Computed values

Q: What does r2SCAN+SOC give for the (001) surface of ZrTiGe (I4/mmm) (22.3 Å film)?
A: The electron work function is 3.19 eV.

Q: What does r2SCAN meta-GGA give for a neutral Se vacancy (site 2 of 3) in tetragonal Cd₇Se₅Te₂ (I4̄m2) (28-atom supercell, referenced to the pure elements) (remark: doubtful: the cell's symmetry or starting geometry may have kept it from a lower structure)?
A: The formation energy E_f is 2.99 eV.

Q: What does mBEEF give for a neutral Nb vacancy in Ti2TaNbC4 (Pmmm) (32-atom cell, from the pure elements) (remark: doubtful: it includes the strain energy of another functional's geometry)?
A: The formation energy E_f is 6.26 eV.

Task: estimate the TPSSh result for ZnSnSb2 (I-42d).
Answer: computed widest gap in the density of states around EF 0.479 eV and computed ε(lowest unoccupied) − ε(highest occupied) 0.479 eV
In the lab, it shows a band gap of 0.4 eV (chalcopyrite).

Q: What does r2SCAN meta-GGA give for the (100) surface of tetragonal LaNi₂BiSb (P4/nmm) (4.5 Å thick film)?
A: The computed energy gap is 0.00 eV.

Task: estimate the PBEsol+DMFT result for monoclinic Fe₂Pd₈Al (C2/m).
Answer: largest local d moment surviving at long times in the paramagnet 2.967 μ_B and maximum equal-time d-shell moment 3.073 μ_B

Q: What does HSE06 hybrid DFT give for the (112̄0) surface of trigonal Ti₃TaIn₂ (P3̄m1) (9.3 Å thick film)?
A: The DOS within ~0.2 eV of EF is 0.677 states/eV per atom.

Q: What does HSE06 hybrid DFT give for a neutral As vacancy (next to 6 Nb) in monoclinic TaNb₇As₂P₆ (Cm) (cell size N_atoms = 32)?
A: The DOS within ~0.4 eV of EF is 0.255 states/eV per atom.

Task: estimate the BLYP result for rhombohedral Ir₄BiSb₃Se₄ (R3).
Answer: electron band mass 0.26 mₑ

Q: What does r2SCAN meta-GGA give for a neutral Se vacancy (5-fold site) in monoclinic CaLa₂Se₄ (P2/m) (cell size N_atoms = 28)?
A: The mean radial displacement of the defect's first coordination shell (positive outward) is 0.093 Å and the largest displacement magnitude among host-lattice atoms is 0.178 Å.

Q: What does HSE06 hybrid DFT give for the (100) surface of Rh2InSn (I4/mmm) (8.7 Å film)?
A: The electron work function is 4.60 eV.

Q: What does DFT (PBEsol) give for a neutral Zr-on-Ti antisite defect (site 3 of 3) in monoclinic Zr₂Ti₃NbN₆ (Pm) (cell size N_atoms = 24)?
A: The DOS within ~0.4 eV of EF is 0.377 states/eV per atom.

Task: estimate the PET-OMat-S (machine-learned potential) result for orthorhombic AgHg₂AlS₄ (Ama2).
Answer: heat of formation -0.39 eV atom⁻¹

Task: estimate the HSE06+D3(BJ) result for triclinic AsNbO₄ (P1̄).
Answer: computed widest gap in the density of states around EF 3.812 eV and computed ε(lowest unoccupied) − ε(highest occupied) 3.812 eV

Q: What does r2SCAN meta-GGA give for monoclinic ordered InCl₀.₆I₀.₄ (C2/m)?
A: The harmonic mean of the directional hole effective masses is 0.372 mₑ.

Task: estimate the HSE06 hybrid DFT result for the (100) surface of tetragonal Ba₄PBiO (I4mm) (12.8 Å thick film).
Answer: electron work function 2.56 eV

Task: estimate the DFT (PBEsol) result for a neutral Sc-on-Ag antisite in Sc4Pt2PdAg (R-3m) (32-atom cell).
Answer: DOS within ~0.4 eV of EF 0.881 states/eV per atom

Q: What does HSE06 hybrid DFT give for InGaAl3N5 (Cm)?
A: The computed widest gap in the density of states around EF is 3.148 eV and the computed ε(lowest unoccupied) − ε(highest occupied) is 3.148 eV.

Q: What does r2SCAN meta-GGA give for the (001) surface of orthorhombic Zr₂TaGe₆ (C222) (20.8 Å thick film)?
A: The surface energy is 1.56 J m-2.

Q: What does DFT (PBEsol) give for a Re atom occupying a Fe lattice site in cubic Be₄FeSi (F4̄3m) (1/8 substitution)?
A: The ΔE_sub is 0.79 eV.

Q: What does HISS give for the (100) surface of tetragonal LuAgTe₂ (P4̄2₁m) (6.9 Å thick film)?
A: The VBM depth below vacuum is 6.28 eV.

Q: What does DFT-LDA give for triclinic NaTePO₅ (P1̄)?
A: The computed widest gap in the density of states around EF is 3.815 eV and the computed ε(lowest unoccupied) − ε(highest occupied) is 3.815 eV.
Experimentally, it has a band gap of 3.83 eV (powder, 298 K, UV-vis-NIR diffuse reflectance).

Q: What does r2SCAN meta-GGA give for the (11-20) surface of LaY4Al2 (R-3m) (8.0 Å film)?
A: The DOS within ~0.2 eV of EF is 1.242 states/eV per atom.

Q: What does r2SCAN meta-GGA give for a Ga atom occupying an Al lattice site (site 3 of 3) in triclinic Zn₂InAl₃O₈ (P1) (1/6 substitution) (remark: doubtful: it includes the strain energy of another functional's geometry)?
A: The ΔE_sub is 3.18 eV.

Q: What does r2SCAN meta-GGA give for the (110) surface of orthorhombic Hf₂MoPtSi₂ (Pmn2₁) (9.7 Å thick film)?
A: The electron work function is 4.21 eV.

Task: estimate the DFT (PBEsol) result for Fe2CoPt3 (P2/m).
Answer: heat of formation -0.16 eV atom⁻¹

Q: What does DFT (PBEsol) give for a neutral Fr vacancy (next to 6 Br) in cubic ordered FrCl₀.₂₅Br₀.₇₅ (Pm3̄m) (cell size N_atoms = 32)?
A: The total magnetization of the cell is 0.992 μ_B and the maximum site-projected spin moment is 0.122 μ_B.

Q: What does r2SCAN meta-GGA give for trigonal CsMnInCl₆ (P312)?
A: The heat of formation is -1.72 eV atom⁻¹.

Task: estimate the r2SCAN meta-GGA result for orthorhombic InGa₃Al₂P₆ (Pmm2).
Answer: heat of formation -0.56 eV atom⁻¹

Q: What does r2SCAN meta-GGA give for cubic HfCoNiIn (F4̄3m) (remark: doubtful)?
A: The longitudinal sound velocity vl (polycrystalline) is 4.891 km/s, the transverse sound velocity vt of the polycrystalline aggregate is 2.754 km/s and the Debye temperature from elastic constants is 367.3 K.

Task: estimate the r2SCAN+SOC result for Hg substituting for Ga in Sr2RuGa6 (P-3) (1 in 18).
Answer: DOS within ~0.4 eV of EF 0.423 states/eV per atom

Q: What does DFT-LDA give for the (101) surface of tetragonal Ta₄FeZn (P4/mcc) (3.9 Å thick film)?
A: The DOS within ~0.2 eV of EF is 1.153 states/eV per atom.